DFT results

Formula; Space group; Functional; Average volume per atom [Å³ per atom]; observed
MnTl2GeF6; Fm-3m; r2SCAN+U; 16.3; -
Sc2AuGa; P4/mmm; r²SCAN; 19.1; -
Zn4CuRu; Cmmm; r²SCAN; 16.1; -
AgLaPbTe3; P2_1/m; r2SCAN+rVV10; 32.3; -
PtHBr; Ama2; r2SCAN+rVV10; 17.8; -
AlGaAu2La; P4/nmm; r²SCAN; 20.8; -
GaRhSc2; P4/mmm; r²SCAN; 17.7; -
Sn4GeTe5; I4; r2SCAN+rVV10; 30.9; -
LiSr2CN2I3; Fd-3m; r²SCAN; 25.0; volume = 24.54 Å³/atom (293 K, diffraction)
Sn2Co3La; P6_3/mmc; r²SCAN; 19.6; -
Au4TiY; P4/mmm; r²SCAN; 18.8; -
BaCaAu2In; I-4m2; r²SCAN; 28.1; -
NbCsS4; C2/c; r2SCAN+rVV10; 32.4; -
Ga3Rh2Li3; R3m; r²SCAN; 13.4; -
MnSrBaSe3; Pnma; r2SCAN+rVV10; 28.5; -
Ga4AuCoSc2; Amm2; r²SCAN; 16.4; -
AlFe4Ge; C2/m; r²SCAN; 12.4; -
Co3YO6; C2/m; r2SCAN+U; 10.8; -
Ir5CoV2; Pbam; r²SCAN; 13.4; -
RhRuMnGe; F-43m; r²SCAN; 13.6; -
RbK2PuO5; Immm; r²SCAN; 18.4; -
Al4Ni13Y6; Im-3m; r²SCAN; 15.5; -
UTl2OF5; I4mm; r2SCAN+rVV10; 18.6; -
Bi3PbO7; C222_1; r²SCAN; 15.3; -